B2GP-PLYP-D3(BJ)//ωB97X-D3(BJ) predicts that the gas-phase dissociative electron attachment e⁻ + GaH2Cl → GaHCl + H⁻ (remark: not checked against measurements) has a 0 K thermochemical threshold energy of 2.74 eV.
RPBE-D3(0) on r²SCAN+rVV10 geometries gives an isolated F atom on a freestanding graphene monolayer with a single C vacancy defect (remark: barely checked against measurements) a binding energy Eb at the lowest-energy site (with respect to the isolated atom, positive for binding) of 4.61 eV and an energy relative to ½ F2 (at its deepest site) of -3.63 eV.
ωB97M-V/SMD//B3LYP-D4 with 12 explicit outer waters predicts that the loss of H⁺ from [Ce(H₃SiO₄)(H₂O)₇]²⁺ to form [Ce(H₃SiO₄)(OH)(H₂O)₆]⁺ in aqueous solution (ligand, in any protonation state: silicate) (remark: this method missed its lab check; the method's mean absolute error on like measurements is 1.6 log units) has an acid ionization constant (pK_a) at 25 °C of 10.9 and a standard Gibbs free energy of reaction at 25 °C of 62.1 kJ/mol.
DFT (PBEsol) gives SnNi₂Li (space group Fm-3m, #225) (remark: the lattice has imaginary phonons at 295 K in one or more functionals) a lattice constant a of 5.9166 Å. Experimentally, SnNi2Li (Fm-3m) has a = 5.963 Å (diffraction).